Simulation summary

crystal; space group; case; theory; remark; result; lab value
β-Si3N4; P63/m, #176; -; r2SCAN; -; static k value 7.7; static permittivity 7.9 (ceramic, hot-pressed, at 10 GHz)
tetragonal Nb4Ni4SiGe3; I4mm, #107; +1.5% uniaxial strain along [110], other dimensions held; r²SCAN+SOC; -; "electronic DOS in a window of about ±0.4 eV centered on the Fermi energy 0.704 states/eV per atom; strain energy Es 2.809 meV/atom; uniaxial stress (tension positive) 4.159 GPa"; -
Na2Pt3Te4; Fmmm; -; PET-MAD-S 1.6 (machine-learned potential); without LO-TO splitting; highest optical phonon frequency at Γ 203 cm^-1; -
tetragonal SrCuO2; -; +1.6% biaxial strain in the (001) plane, other dimensions held; LDA; without LO-TO splitting; highest optical phonon frequency at Γ 486 cm^-1; unstrained SrCuO2 (Cmcm): highest zone-centre phonon 580 cm⁻¹ (single crystal, polarized far-infrared reflectivity fit)
trigonal LiScS2; P-3m1, #164; -; HSE06; -; theoretical minimum vertical band gap 3.476 eV; -
MgZn3S3Se; R3m; -; PBEsol; -; "lowest Γ-point phonon frequency excluding acoustic modes (imaginary reported as negative) 44.23 cm^-1; average electronic part of the relative permittivity 5.840; long-wavelength refractive index n∞ averaged over polarisation directions 2.417; signed birefringence (nε − nω) -0.038"; -
rhombohedral CsOsF6; R-3, #148; -; r2SCAN; -; mean atomic volume 17.8 Å³ per atom; -
tetragonal Ca10CuAg; I4/mmm, #139; +2.4% biaxial strain in the (110) plane; r²SCAN+rVV10; -; mean atomic volume 37.0 Å³ per atom; -
RbGaBr3; C2/m; -; r2SCAN; -; mean atomic volume 37.1 Å³ per atom; -
L10 AuCu; -; -2% uniaxial strain along [100]; HSE06; -; mean atomic volume 14.7 Å³ per atom; unstrained AuCu (P4/mmm): volume 14.39 Å³/atom (diffraction)
tetragonal Cs2NiO2; I4/mmm, #139; -; r²SCAN50; -; maximum site-projected spin moment 1.684 μ_B; -
cubic HgO2; Pa-3, #205; -; HSE06; without LO-TO splitting; highest optical phonon frequency at Γ 921 cm^-1; -
hexagonal Hf4SnPN2; P-6m2, #187; -; MACE-MPA-0 (machine-learned potential); -; "single-crystal elastic constant C44 99.75 GPa; νH 0.293; speed of sound (longitudinal, polycrystalline) 4.634 km/s; S-wave velocity of the polycrystalline material 2.507 km/s; Debye temperature from elastic constants 332.5 K"; -
SrCa2Tl2As4; C2/m; -; PET-OMat-S (machine-learned potential); -; ΔHf -0.61 eV per atom; -
CdHg4Se3Te2; Imm2; -0.8% biaxial strain in the (001) plane; r2SCAN; -; "distance from Cd to its farthest first-shell neighbor 2.813 Å; out-of-plane strain normal to (001) 1.181 %"; -
trigonal Ge2Si; P3m1, #156; -2.25% biaxial strain in the (0001) plane; PBEsol; -; "strain energy Es 13.48 meV/atom; mean in-plane normal stress in the tension-positive convention -4.569 GPa"; -
VGa; Cmcm; +1.5% biaxial strain in the (001) plane, other dimensions held; PBEsol; without LO-TO splitting; highest optical phonon frequency at Γ 297 cm^-1; -
Mo4WRu; P4/mmm; -; TPSS; -; electronic DOS in a window of about ±0.2 eV centered on the Fermi energy 0.998 states/eV per atom; -
LaTaN2O; Ima2; -; PBEsol; -; bulk modulus B0 209 GPa; -
rhombohedral RhIr2Al4; R-3m, #166; -; r²SCAN+SOC; -; mean atomic volume 14.7 Å³ per atom; -
2H-WSe2; -; +3.6% shear strain between [11-20] and [1-100]; HSE06+D3; -; "theoretical minimum vertical band gap 2.033 eV; strain energy Es 7.070 meV/atom; shearing stress (τ) 3.103 GPa"; unstrained WSe2 (P63/mmc): smallest direct gap 1.69 eV (0 K, reflectance of the A exciton)
trigonal HfMo3Ga2C2; P3m1, #156; -; M11-L; -; theoretical band gap Eg 0.00 eV; -
monoclinic Cu2Ga2Se3S; C2, #5; at 3 GPa; PBEsol; -; mean atomic volume 19.9 Å³ per atom; -
orthorhombic Lu4Se3O4; Amm2, #38; -; r2SCAN; -; ΔHf -3.04 eV per atom; -